Simulation summary

Calculations on brannerite-type CdV2O6 [C2/m] with r2SCAN+rVV10 yield a calculated energy band gap of 2.50 eV.

Calculations on aluminum monoxycarbide [Pna2_1, orthorhombic] with HSE06 yield a calculated energy band gap of 3.93 eV.

With GW (G0W0 from r2SCAN), we obtain for lanthanum aluminate [I4/mcm, tetragonal] a calculated energy band gap of 5.47 eV. When LaAlO3 (R-3c) is measured, the band gap is 5.6 eV (single crystal, optical measurement).

Calculations on rhombohedral barium titanate (temperature: 300) with r2SCAN yield a phonon thermal conductivity κph in the direction where it is highest, from the Boltzmann equation with r2SCAN at 300 K of 7.31 W/m-K, a lattice thermal conductivity along the least conductive direction at 300 K (BTE, r2SCAN) of 7.18 W/m-K, a κL anisotropy (max/min) at 300 K from the r²SCAN phonon BTE of 1.02, an average lattice thermal conductivity κL at 300 K without isotope scattering (Boltzmann transport equation, r2SCAN) of 7.30 W/m-K, a ⟨Γ/ω⟩ (phonon BTE, r2SCAN, 300 K) of 2.5 % and a wave-like tunneling fraction of the lattice thermal conductivity at 300 K from the Boltzmann transport equation with r2SCAN of 5 %.